Simulation summary

K2NiF4-type distrontium titanate, -0.75% (100) biaxial strain by r2SCAN+rVV10 => computed minimum vertical band gap 2.575 eV
ordered GaP0.4As0.6 (#8), +3% axial strain in the [100] direction by HSE06@PBE => computed minimum vertical band gap 1.518 eV; vs expt.: unstrained GaP0.4As0.6 (alloy, F-43m): band gap 1.91 eV (300 K)
ordered Ga0.5Al0.5Sb0.25As0.75 (#38), uniaxially strained by +1.5% along [010], zero transverse strain by hybrid DFT (HSE06) => computed minimum vertical band gap 1.083 eV
MoSeTe, two-dimensional structure, uniaxial strain of +2.4% in the sheet plane, transverse to the shortest primitive vector, no Poisson relaxation by HSE06@PBE => computed minimum vertical band gap 1.486 eV
moissanite-6H (carborundum) by DFT (r2SCAN) => computed minimum vertical band gap 3.552 eV; vs expt.: SiC (cubic, F-43m): smallest direct gap 6.0 eV (300 K)
ordered Ba0.5Sr0.5TiO3 (#25) by hybrid DFT (HSE06) => computed minimum vertical band gap 3.743 eV; vs expt.: Ba0.5Sr0.5TiO3 (alloy, Pm-3m): smallest direct gap 3.96 eV (film, optical transmittance)
AgCl (silver(I) chloride) (#186) by HSEsol => computed minimum vertical band gap 2.505 eV; vs expt.: AgCl (Fm-3m): smallest direct gap 5.15 eV
sodium cadmium selenide (Na2Cd3Se4) (#215) by HSE06@PBE => computed minimum vertical band gap 1.777 eV
ordered Hf0.75Zr0.25O2 (#25), at 2 GPa by HSE06@PBE => computed minimum vertical band gap 6.520 eV
Al2Ga4P5As (#8), +2% (001) biaxial strain by HSE06@PBE => computed minimum vertical band gap 1.954 eV
GeZrO4 (#31) by DFT (r2SCAN) => computed minimum vertical band gap 2.601 eV
BaPbPI (Pmm2), on the lattice of BaPbAsI by hybrid DFT (HSE06) => computed minimum vertical band gap 1.234 eV
LaAlO3 (lanthanum aluminum oxide) (#156) by MS2 => computed minimum vertical band gap 2.962 eV; vs expt.: LaAlO3 (R-3c): band gap 5.6 eV (single crystal, optical measurement)
ordered In0.5Ga0.5N (#160) by HSEsol => computed minimum vertical band gap 1.234 eV; vs expt.: In0.5Ga0.5N (alloy, wurtzite, P63mc): band gap 1.75 eV (film, 295 K, optical absorption)
Sn3SiO8 (R-3), +2.4% biaxial strain in the (0001) plane, other dimensions held by mBJ => computed minimum vertical band gap 2.156 eV
indium scandium aluminum nitride (In3ScAl2N6) (#157), -0.8% axial strain in the [11-20] direction by HSEsol => computed minimum vertical band gap 2.204 eV